1. Cd3SSe2 [Immm]: PET-OMat-S (machine-learned potential) mean atomic volume 23 A^3/atom
2. Ba3MgO [#221], (001) plane strained biaxially by +1%: hybrid DFT (HSE06) mean atomic volume 35 A^3/atom
3. TiPt2Se5Te [#8]: SCAN+rVV10 mean atomic volume 23 A^3/atom
4. Zr2W2C3 [#166]: DFT (PBEsol) mean atomic volume 12 A^3/atom
5. sphalerite zinc monoselenide: PET-OMAD-S+D3(BJ) (machine-learned potential) mean atomic volume 22 A^3/atom [measured: volume 22.55 Å³/atom (diffraction)]
6. CaMg2AsP [#156], m/n superlattice, m = 3, n = 3: PET-MAD-S 1.6 (machine-learned potential) mean atomic volume 22 A^3/atom
7. ZrIrCoAl [#216], (001) plane strained biaxially by -1.2%: DFT (PBEsol) mean atomic volume 15 A^3/atom
8. CdHgTl2Cl2 [#115]: DFT (PBEsol) mean atomic volume 28 A^3/atom
9. delafossite LaCuO2 [#166], (0001) plane strained biaxially by +2.4%: SCAN+rVV10 mean atomic volume 18 A^3/atom [measured: unstrained LaCuO2 (R-3m): volume 18.10 Å³/atom (diffraction)]
10. IO2F [Cc], +2% biaxial strain in the (010) plane: HSE06+D3(BJ) (remark: doubtful: it relaxed to a cell whose proportions differ from the given one's by over 8%) mean atomic volume 16 A^3/atom
11. Ba2MgAl7 [#115]: DFT (PBEsol) mean atomic volume 24 A^3/atom
12. HfZrNbTe6 [#156], (0001) plane strained biaxially by +1.6%: r²SCAN+rVV10 mean atomic volume 30 A^3/atom